TASK run on CdP2 (P21/c) finished: CBM effective mass = 0.30 mₑ
SCAN run on Sn3S4Se2 (P3m1, #156) finished: CBM effective mass = 0.36 mₑ
DFT-PBEsol run on Mg4Zn3O7 (Cm, #8), [001] axis strained by +3%, remaining dimensions unchanged finished: CBM effective mass = 0.27 mₑ
DFT-r2SCAN run on Cd2P2O7 (C2/m) finished: CBM effective mass = 0.42 mₑ
DFT-PBEsol run on Cs2AgTaS4 (Fddd, #70), uniaxial strain ∥ [100]: +3% finished: CBM effective mass = 2.93 mₑ
PBEsol+D3 run on α-beryllium chloride (Ibam, #72) finished: CBM effective mass = 0.38 mₑ
DFT-PBE run on yttrium tantalate (P21, #4) finished: CBM effective mass = 1.58 mₑ
rSCAN run on potassium dichloroargentate (P-3m1, #164) finished: CBM effective mass = 0.39 mₑ
DFT-PBE run on cotunnite hafnium oxide (Pnma, #62) finished: CBM effective mass = 0.97 mₑ
DFT-r2SCAN run on SnSiO4 (P2, #3), uniaxial strain ∥ [010]: +1% finished: CBM effective mass = 0.49 mₑ
r2SCAN+rVV10 run on H4MnO2Br2 (C2/m, #12) (remark: not the ground state; doubtful) finished: CBM effective mass = 1.83 mₑ
DFT-PBE run on Mg2GeSnN4 (Pc), -1% biaxial strain in the (001) plane finished: CBM effective mass = 0.20 mₑ
DFT-PBE run on SnGeO4 (P21/c) finished: CBM effective mass = 0.18 mₑ
PBE+U run on GeTi2O6 (C222), on the lattice of GeHf2O6 finished: CBM effective mass = 1.43 mₑ
DFT-PBE run on KNbS3 (R3m) finished: CBM effective mass = 0.44 mₑ
DFT-PBEsol run on wurtzite zinc sulfide finished: CBM effective mass = 0.17 mₑ [measured: electron mass 0.28 m_e (experimental value quoted from Madelung's 1992 compilation)]
GLLB-SC run on Pb2Zn2S3Se (P3m1, #156), lattice fixed to that of Cd2Zn2S3Se finished: CBM effective mass = 0.61 mₑ
PBE+D3(BJ) run on ZrCl4 (P2/c), -3% uniaxial strain along [100] (remark: doubtful) finished: CBM effective mass = 3.34 mₑ
PBE+D3(BJ) run on InS (C2/m) finished: CBM effective mass = 0.27 mₑ [measured: InS (orthorhombic, Pnnm): electron mass 0.4 m_e]
DFT (LDA) run on WMoS2Se2 (Pm, #6), (001)-plane biaxial strain: -4.5% (remark: doubtful) finished: CBM effective mass = 0.41 mₑ
DFT-r2SCAN run on MgCd3ZnTe5 (Cm, #8) finished: CBM effective mass = 0.12 mₑ
r2SCAN+D3(BJ) run on Al4Se3S (P3m1) finished: CBM effective mass = 0.74 mₑ
PBE+D3(BJ) run on Si5Ge3 (P-43m, #215), external pressure of 2 GPa finished: CBM effective mass = 0.31 mₑ
GFN1-xTB (tight binding) run on SnSi4C5 (I-4m2, #119) finished: CBM effective mass = 0.44 mₑ
DFT (LDA) run on CsTlSnF6 (P3m1, #156) (remark: doubtful: it relaxed to a cell whose proportions differ from the given one's by over 8%) finished: CBM effective mass = 0.91 mₑ
DFT-PBEsol run on Sn3TeSSe4 (Cm, #8) finished: CBM effective mass = 0.27 mₑ
DFT-PBEsol run on Sc2In3AlN6 (Pmm2), at 2 GPa finished: CBM effective mass = 0.15 mₑ
DFT-PBEsol run on CdZnGa4O8 (F-43m, #216) finished: CBM effective mass = 0.21 mₑ
DFT (LDA) run on Rb3Sb2Cl9 (P321, #150), lattice fixed to that of Cs3Sb2Cl9 finished: CBM effective mass = 0.56 mₑ
GFN1-xTB (tight binding) run on MoWS4, two-dimensional structure, in-plane uniaxial ε = +4.5%, ⊥ shortest lattice translation finished: CBM effective mass = 0.46 mₑ
DFT-PBEsol run on LiCuO (Cmme, #67) finished: CBM effective mass = 0.47 mₑ
DFT-PBEsol run on ThZr2O6 (C2/m, #12) finished: CBM effective mass = 1.49 mₑ